orthorhombic CoB (Pnma, orthorhombic); HSE06 hybrid DFT; unit cell dimension a 5.049 Å; lattice parameter b 3.049 Å; cell parameter along the c axis 3.854 Å; vs experiment: a = 5.243, b = 3.037, c = 3.948 Å (diffraction, on the paper's own axes)
zinc-blende BeS; r²SCAN+D3; unit cell dimension a 4.843 Å; vs experiment: a = 4.865 Å (sphalerite, 298 K)
CaAl4O7 (C2/c); PBE+D3; unit cell dimension a 12.855 Å; lattice parameter b 8.906 Å; cell parameter along the c axis 5.460 Å; angle between the a and c axes 106.05 deg; vs experiment: a = 12.886, b = 8.883, c = 5.442 Å (295 K, powder X-ray diffraction, on the paper's own axes)
perovskite TbScO3; rVV10; unit cell dimension a 5.787 Å; lattice parameter b 7.980 Å; cell parameter along the c axis 5.493 Å; vs experiment: a = 5.454, b = 5.723, c = 7.915 Å (orthorhombic perovskite, single crystal, Pbnm setting, on the paper's own axes)
thiospinel CuRh2S4; r²SCANh; unit cell dimension a 9.786 Å; vs experiment: a = 9.79 Å (cubic spinel, ceramic, X-ray diffraction)
tetragonal Hf3Ge2 (P4/mbm, tetragonal); LAK; unit cell dimension a 7.178 Å; cell parameter along the c axis 3.745 Å; vs experiment: a = 7.06, c = 3.72 Å (U3Si2 type)
monoclinic Re4Si7 (Cm, monoclinic); DFT (PBEsol); unit cell dimension a 23.077 Å; lattice parameter b 3.130 Å; cell parameter along the c axis 8.286 Å; angle between the a and c axes 92.69 deg
monoclinic Pr2Te4O11 (C2/c, monoclinic); HSE06 hybrid DFT; unit cell dimension a 12.737 Å; lattice parameter b 5.295 Å; cell parameter along the c axis 16.597 Å; angle between the a and c axes 104.31 deg
mohite (Cu2SnS3); SCAN; unit cell dimension a 6.628 Å; lattice parameter b 11.483 Å; cell parameter along the c axis 6.649 Å; angle between the a and c axes 109.61 deg; vs experiment: a = 6.653, b = 11.537, c = 6.665 Å (single crystal, single-crystal X-ray diffraction, on the paper's own axes)
tetragonal BaCuSeF (P4/nmm, tetragonal); PBE+D3; unit cell dimension a 4.195 Å; cell parameter along the c axis 9.092 Å; vs experiment: a = 4.239, c = 9.122 Å
olivine-type LiNiPO4; HSEsol; unit cell dimension a 9.941 Å; lattice parameter b 5.790 Å; cell parameter along the c axis 4.637 Å; vs experiment: a = 10.032, b = 5.852, c = 4.678 Å (olivine, powder XRD, on the paper's own axes)
hexagonal Pr3Ga3Ge2O10S3 (P-62c, hexagonal); DFT-LDA; unit cell dimension a 9.947 Å; cell parameter along the c axis 7.308 Å
epsilon-Cu3Sn (Cmcm, orthorhombic); r²SCAN+D3; unit cell dimension a 5.437 Å; lattice parameter b 47.376 Å; cell parameter along the c axis 4.253 Å; vs experiment: a = 5.521, b = 47.781, c = 4.334 Å (293 K, diffraction, on the paper's own axes)
CeNiC2 (Amm2); revTPSS; unit cell dimension a 3.778 Å; lattice parameter b 4.506 Å; cell parameter along the c axis 5.995 Å; vs experiment: a = 3.876, b = 4.548, c = 6.161 Å (orthorhombic CeNiC2 type, 300 K, neutron powder diffraction, on the paper's own axes)
epsilon-FeSi (P213); DFT (PBEsol); unit cell dimension a 4.406 Å; vs experiment: a = 4.489 Å (cubic)
NaCrSi2O6 pyroxene; HSE06 hybrid DFT; unit cell dimension a 9.604 Å; lattice parameter b 8.720 Å; cell parameter along the c axis 5.288 Å; angle between the a and c axes 107.86 deg; vs experiment: a = 9.572, b = 8.709, c = 5.268 Å (single crystal, single-crystal X-ray diffraction, on the paper's own axes)